Computed values

formula  symmetry  system  theory  remark  result  measured
L10 AuCu  P4/mmm  -  r2SCAN  -  ΔE_f -0.06 eV atom⁻¹  formation enthalpy = -18 kJ/mol (at 320 K, by liquid tin solution calorimetry)
In2SeS2  I41md  (211) surface  r2SCAN  may be polar  surface energy 0.48 J/m2  -
In₂Y₃CsSe₆  P1̄  -  r2SCAN+rVV10  -  calculated smallest direct band-gap energy E_g,dir 2.13 eV  -
Si₉O₁₇  P3₁  -  r2SCAN  -  volumetric mass density 2.65 g/cc; decomposition energy (negative if stable) 38 meV/atom; cohesive energy per atom 6.40 eV atom⁻¹  -
hexagonal-diamond Ge  -  -  derived from HSE06, and from the study of doping limits (r2SCAN, against HSE06's band edges)  -  doping-limit window width 2.80 eV  -
Ti₃MgLi₂O₈  P2₁3  -  r2SCAN  -  shear modulus μ 65 GPa; Young's modulus (Y) 166 GPa  -
Pt₁₇Co₁₂(110) slab  I4̄3m  -  r2SCAN  -  surface energy 1.78 J/m2  -
Ti₁₈O₁₇N₁₃(011) slab  Amm2  -  r2SCAN  -  surface energy 1.20 J/m2  -
genthelvite (Be₃Zn₄Si₃O₁₂S)  -  -  r2SCAN  -  volumetric mass density 3.73 g/cc; decomposition energy (negative if stable) -27 meV/atom; cohesive energy per atom 5.49 eV atom⁻¹  density = 3.66 g/cm³ (genthelvite)
ZrLa₂CaO₆(010) slab  P2₁/c  -  r2SCAN  -  ionization potential 5.54 eV  -
AgMg₂LiAs₂  I4̄2d  -  r2SCAN+rVV10  -  volume per atom 19.8 Å3/atom  -
Cr₅Ge₃(111) slab  Cc  -  r2SCAN  -  surface energy 1.31 J/m2  -